{"formula": "rhombohedral VSbO₃", "sg": "R3̄, No. 148", "xc": "r2SCAN+rVV10", "ΔHf [eV/atom]": -2.1}
{"formula": "RbCoF4", "sg": "P4/mmm", "xc": "r2SCAN+U", "calculated smallest direct gap [eV]": 2.77}
{"formula": "tetragonal KNaW₄O₁₂", "sg": "P4/mmm, No. 123", "xc": "r2SCAN", "density [g/cm³]": 7.22, "atomization energy per atom [eV/atom]": 6.11, "DOS at the Fermi level [per eV per atom]": 0.15}
{"formula": "cubic TaTl₃Po₄", "sg": "I4̄3m, No. 217", "xc": "HSE06 with spin-orbit coupling", "ΔEg (smallest vertical gap minus band gap, HSE06 with SOC) [eV]": 0.11, "HSE06 band gap reduction due to spin-orbit coupling [eV]": 0.67}
{"formula": "tetragonal GdOs₂Si₂", "sg": "I4/mmm, No. 139", "xc": "r2SCAN", "calculated band-gap energy [eV]": 0.0}
{"formula": "hexagonal Mg₃Ta₂B₁₀", "sg": "P6/mmm, No. 191", "xc": "PBE", "net magnetization [μB/atom]": 0.0}
{"formula": "2H-WSe₂", "xc": "HSE06", "calculated smallest direct gap [eV]": 2.03, "measured": "smallest direct gap = 1.62 eV (spectroscopic ellipsometry)"}
{"formula": "rhombohedral BaZr(BO₃)₂", "sg": "R3̄, No. 148", "xc": "PBE", "density [g/cm³]": 4.26, "ΔE vs. competing phases [meV atom⁻¹]": -23, "atomization energy per atom [eV/atom]": 6.87}
{"formula": "cubic Mn₉Fe₄Si₃", "sg": "P4̄3m, No. 215", "xc": "r2SCAN", "net magnetization [μB/atom]": 0.7}
{"formula": "double perovskite Ba₂CoWO₆", "xc": "r2SCAN+U", "cell volume per atom [Å³ per atom]": 13, "measured": "volume = 13.33 Å³/atom (diffraction)"}
{"formula": "BiCdS2Cl", "sg": "Pnma", "xc": "PBE", "calculated smallest direct gap [eV]": 1.90}
{"formula": "trigonal TlPd₂Te₃", "sg": "P3̄m1, No. 164", "xc": "r2SCAN", "ΔHf [eV/atom]": -0.4}
{"formula": "monoclinic KCdAu₃(CN)₆", "sg": "C2, No. 5", "xc": "r2SCAN", "net magnetization [μB/atom]": 0.0}
{"formula": "orthorhombic ZnGaAsTe", "sg": "Pmn2₁, No. 31", "xc": "r2SCAN+rVV10", "cell volume per atom [Å³ per atom]": 25}
{"formula": "SrAl2Se4", "sg": "Cccm", "xc": "r2SCAN+rVV10", "shear modulus [GPa]": 23, "Young modulus [GPa]": 57}
{"formula": "tetragonal Mn₄PdCu", "sg": "P4/mmm, No. 123", "xc": "r2SCAN", "ΔHf [eV/atom]": -0.2}